First-principles data

* wurtzite InSb(10-10) in #186, 16.1 Å thick layer: PBEsol+D3(BJ) E_vac − E_CBM 4.15 eV [experiment: InSb (phase not stated): electron affinity = 4.59 eV (77 K)]
* tetragonal GaAlAg2Te4 in #82: PET-OMAD-S (machine-learned potential) K0 47 GPa
* trigonal GaTlSSe in #156, ultrathin sheet, number of layers: 1: SevenNet-0+D3(BJ) (machine-learned potential) enthalpy of formation -0.32 eV per atom
* tetragonal Pb4Pt(101) in #125, 4.4 Å thick layer: r2SCAN+SOC (remark: doubtful: it includes the strain energy of another functional's geometry) surface energy per unit area 0.37 J m-2
* tetragonal CdK2SiSe4(100) in #82, 11.3 Å thick layer: MACE-MPA-0 (machine-learned potential) surface energy per unit area 0.20 J m-2
* cubic BAs: DFT-r2SCAN mean atomic volume 13.7 Å3/atom [experiment: volume = 13.63 Å³/atom (diffraction)]
* InAu3, (100)-oriented film, approximately 7 Å thick, with Li on the outermost Au sites: DFT-PBEsol computed band gap 0.00 eV
* orthorhombic InAl3P2AsSb in #25: PET-MAD-S 1.6+D3(BJ) (machine-learned potential) VRH shear modulus G 34.74 GPa, E_VRH 88.69 GPa, highest zone-center phonon frequency of the computed cell 401.8 1/cm, In4P2AsSb–Al4P2AsSb mixing energy (Pmm2 endmembers as reference) 10.05 meV per atom, Poisson's ratio (Voigt–Reuss–Hill average) 0.277, estimated Vickers hardness (empirical correlation) 5.245 GPa
* trigonal NbMo2TiS8 in #156: SCAN N(E) within ~0.4 eV of EF 0.283 states/eV per atom
* orthorhombic perovskite MgGeO3(100), 10.3 Å thick layer: HSE06@PBE E_vac − E_CBM 3.97 eV
* Na2ZnGeO4 in C2/m, (010) surface, 4.5 Å film: DFT-PBE E_vac − E_CBM 3.22 eV
* monoclinic MoTiHf2C4(010) in #12, 7.9 Å thick layer: DFT-PBEsol surface energy per unit area 3.41 J m-2
* K2PdC2 in P-3m1: DFT-HSE06 computed largest Eg near the Fermi energy 2.279 eV, computed HOMO-LUMO energy gap ΔEHL 2.279 eV [experiment: optical gap = 2.55 eV (at the absorption edge's inflection point, at an unstated temperature, by diffuse reflectance, on a powder)]
* tetragonal BVS4(100) in #82, 12.6 Å thick layer: PET-MAD-S 1.6+D3(BJ) (machine-learned potential) surface energy per unit area 0.37 J m-2
* orthorhombic PbCsBr3(010), 4.5 Å thick layer: HSE06@PBE valence band maximum below the vacuum level 6.96 eV [experiment: PbCsBr3 (Pnma): ionisation energy = 5.8 eV (film)]
* monoclinic Sc4GaYN6 in #10, neutral nitrogen-site vacancy (site 2 of 4), calculated in a cell of 24 atoms: DFT-PBE computed HOMO-LUMO energy gap ΔEHL 0.000 eV
* monoclinic Al6NbTi in #12: DFT-PBE lattice parameter a 9.462 Å, b lattice parameter 3.842 Å, cell parameter along the c axis 7.693 Å
* BaSrSi4 in P2/m, neutral Ba vacancy, 24-atom cell: DFT-PBEsol N(E) within ~0.4 eV of EF 0.354 states/eV per atom
* monoclinic AlGa3InY3N8 in #6: DFT-HSE06 computed band gap 2.20 eV
* TiO2 in Fd-3m, neutral O vacancy, 24-atom cell: DFT (LDA) computed largest Eg near the Fermi energy 2.701 eV, computed HOMO-LUMO energy gap ΔEHL 0.456 eV [experiment: undoped TiO2 (phase not stated): band gap = 3.2 eV (bulk)]
* orthorhombic HfGeO4 in #65: HSE06@PBE computed largest Eg near the Fermi energy 3.260 eV, computed HOMO-LUMO energy gap ΔEHL 3.260 eV
* NbC in I4/mmm, neutral B interstitial, under +1.6% of biaxial strain in the (001) plane, 32-atom cell: DFT-PBEsol N(E) within ~0.4 eV of EF 0.357 states/eV per atom
* tetragonal SnP(100), 11.5 Å thick layer: DFT-PBEsol N(E) within ~0.2 eV of EF 0.325 states/eV per atom
* wurtzite BN(10-10), 6.6 Å thick layer: revTPSS (remark: doubtful: it includes the strain energy of another functional's geometry) surface energy per unit area -0.10 J m-2
* 2H-InAs(10-10), 3.7 Å thick layer: DFT-PBEsol E_vac − E_CBM 3.71 eV [experiment: InAs (zincblende, F-43m): electron affinity = 4.9 eV (298 K)]
* Si5Ge3 in P-43m: GFN1-xTB (tight binding) mean atomic volume 22.8 Å3/atom
* wurtzite ZnS in P63mc, (10-10) surface, 9.8 Å film: DFT-PBE computed band gap 2.35 eV [experiment: bulk ZnS (2H, P63mc): band gap = 3.91 eV (2 K, gap at Gamma)]
* trigonal Ga3PAsSb in #156, bismuth atom occupying an antimony lattice site, 1 in every 4 substituted: PET-MAD-S 1.6 (machine-learned potential) substitutional energy 0.65 eV
* Cs3CuAu2Zr3N6 in C222: DFT-PBE enthalpy of formation -0.37 eV per atom
* 1T-HfS2 in P-3m1, sheet, 2 layers: PBE0@PBE E_vac − E_CBM 4.51 eV
* 2H β-GaSe: r2SCAN+D4 computed minimum direct band gap 1.330 eV [experiment: smallest direct gap = 1.97 eV (powder, diffuse reflectance)]
* CoFe, (100) film, about 8 Å thick, with Ru for the outermost Fe: DFT-PBE maximum local spin moment 2.662 μ_B